DFT results

| formula | symmetry | system | experiment | functional | remark | result |
|---|---|---|---|---|---|---|
| BaAg₅ | P6/mmm, no. 191 | - | - | PBEsol | - | phonon-induced electrical resistivity parallel to the basal plane at 300 K 34.80 μΩ·cm; 300 K lattice-scattering resistivity along c 11.79 μΩ·cm; electron-phonon coupling constant λ 0.445; electron MFP at 300 K 7.431 nm |
| BaMg2As2O8 | R-3 | - | - | r2SCAN | without LO-TO splitting | highest-frequency Γ mode without LO–TO splitting 909 1/cm |
| Y₃NiIn₂Al₃ | P-62m, no. 189 | - | - | MACE-MPA-0 (machine-learned potential) | - | softest optical mode frequency at q = 0 (negative if unstable) 82.95 1/cm |
| ordered InSeBr₀.₅I₀.₅ | Cm, no. 8 | - | - | LDA | doubtful: it relaxed to a cell whose proportions differ from the given one's by over 8%; without LO-TO splitting | highest-frequency Γ mode without LO–TO splitting 229 1/cm |
| Pb₃Mg₂S₅ | R-3m, no. 166 | - | - | rSCAN | - | theoretical direct band gap 1.440 eV |
| CuIr₂Sn₂ | C2/m, no. 12 | - | - | PBEsol | - | density of states within about 0.4 eV of the Fermi energy 0.508 states/eV per atom; Γ-point frequency of the computational cell's topmost phonon branch 210.4 1/cm |
| TiCu | Pmma, no. 51 | - | - | MACE-MPA-0 (machine-learned potential) | - | softest optical mode frequency at q = 0 (negative if unstable) 86.09 1/cm |
| YSF | Pnma | - | YSF (hexagonal β, P63/mmc): density = 3.93 g/cm³ (293 K, directly measured, not X-ray, direct density measurement) | r2SCAN | - | a-axis length 11.45 Å; unit-cell edge length b 4.021 Å; lattice parameter c 5.347 Å; density 3.777 g cm⁻³; mean NN distance 2.419 Å; minimum first-shell distance around S 2.700 Å |
| ordered In₀.₅Al₀.₅P₀.₅As₀.₅ | Pmm2, no. 25 | +3% isotropic strain within the (001) plane | - | HSE06 | - | theoretical direct band gap 1.782 eV |
| AgMnInS₃ | P1, no. 1 | +1% isotropic strain within the (001) plane | - | r2SCAN | - | average volume per atom 23.8 Å³ per atom |
| CdZn₂Se₃ | P3m1, no. 156 | at 3 gigapascals | - | GW (G0W0@r²SCAN) | - | theoretical direct band gap 2.110 eV |
| RuO₄ | I-42m, no. 121 | at 6 gigapascals | - | PET-MAD-S 1.6+D3(BJ) (machine-learned potential) | - | average volume per atom 12.3 Å³ per atom |
| Rh₂ZnGe | P4/mmm, no. 123 | - | - | MACE-MPA-0 (machine-learned potential) | - | softest optical mode frequency at q = 0 (negative if unstable) 94.11 1/cm |
| cubic Ca2Sn | Fm-3m | -2% uniaxial strain along [001] | unstrained Ca2Sn (Pnma): band gap = 0.9 eV (298 K, from conductivity slope or optical absorption edge, not stated which) | DD-RSH-CAM | - | theoretical band gap 0.93 eV |
| rhombohedral MoB₂ | - | at 10 gigapascals | - | HSE06 | - | softest optical mode frequency at q = 0 (negative if unstable) 208.0 1/cm |
| RbZn₂BO₃Cl₂ | R32, no. 155 | at 3 gigapascals | RbZn2BO3Cl2 (R32) at ambient pressure: a = 4.961, c = 27.221 Å (single crystal, 293 K, single-crystal X-ray diffraction) | r2SCAN | - | a-axis length 4.958 Å; lattice parameter c 24.95 Å; density 3.246 g cm⁻³; mean NN distance 1.878 Å; minimum first-shell distance around O 1.369 Å; maximum distance from O to its first-shell neighbors 1.369 Å |
| LaCoPoO₆ | P312, no. 149 | +3% isotropic strain within the (0001) plane | - | r2SCAN | - | ε_⊥ (normal to the (0001) plane) -3.214 % |
| Ba3SrO4 | Pm-3m | - | - | r2SCAN | - | average volume per atom 20.4 Å³ per atom |
| B₃P₂Sb | Imm2, no. 44 | - | - | r2SCAN | without LO-TO splitting | highest-frequency Γ mode without LO–TO splitting 790 1/cm |
| CdBeSeTe | P3m1, no. 156 | - | - | SCAN+rVV10 | - | average volume per atom 25.2 Å³ per atom |
| Ba₃WO₆ | C2/m, no. 12 | - | - | r²SCAN+D3(BJ)-ATM | - | effective mass of electrons 0.76 m_e |
| 2H-NbSe2 | P63/mmc | +3% biaxial strain in the (0001) plane | unstrained NbSe2 (P63/mmc): volume = 21.44 Å³/atom (diffraction) | rVV10 | - | average volume per atom 24.1 Å³ per atom |
| Ta₂NbAsP₂ | Amm2, no. 38 | uniaxially strained by -3% along [001], zero transverse strain | - | HSE06 | - | density of states within about 0.2 eV of the Fermi energy 0.128 states/eV per atom; strain energy 14.45 meV per atom; stress along the uniaxial loading direction (positive for tension) -9.965 GPa |
| ScGa | P2₁/m, no. 11 | - | ScGa (Cmcm): volume = 19.98 Å³/atom (diffraction) | PBEsol | - | average volume per atom 19.4 Å³ per atom |
| MgBe₂SeS₂ | Cc, no. 9 | - | - | CHGNet 0.3.0+D3(BJ) (machine-learned potential) | - | softest optical mode frequency at q = 0 (negative if unstable) 72.86 1/cm |
| TiNb₂CN₂ | Amm2, no. 38 | - | - | PBEsol | - | longitudinal wave velocity of the polycrystalline aggregate 8.481 km/s; S-wave velocity of the polycrystalline material 4.838 km/s; elastic-constant Debye temperature T_D 730.6 K |
| La2InCuSi2 | P-6m2 | on the lattice of La2AgCuSi2 | - | r²SCAN+D4 | - | theoretical band gap 0.00 eV |
| AgCuHgSiS₄ | I-4, no. 82 | - | - | B3PW91 | - | theoretical band gap 1.82 eV |
| Ba2CuO3 | Immm | +1% uniaxial strain along [001] | - | r2SCAN | without LO-TO splitting | highest-frequency Γ mode without LO–TO splitting 448 1/cm |
| ordered ZnS₀.₂₅Se₀.₂₅Te₀.₅ | R3m, no. 160 | - | - | r2SCAN | - | softest optical mode frequency at q = 0 (negative if unstable) 37.54 1/cm; average lattice thermal conductivity at 300 K 8.062 W/(m K); κ_ph(300 K) perpendicular to the c axis 8.553 W/(m K); isotopically pure lattice thermal conductivity κ_pure at 300 K, averaged over x, y and z 8.317 W/(m K) |
| KZnHgAlS4 | C2 | - | - | r2SCAN | - | orientationally averaged electronic relative permittivity ε_r,∞ 5.080; mean long-wavelength refractive index 2.254 |
| ordered Cs₂Si₀.₅Ge₀.₅S₃ | Cm, no. 8 | at 8 gigapascals | - | DD-r²SCANH | - | theoretical direct band gap 4.698 eV |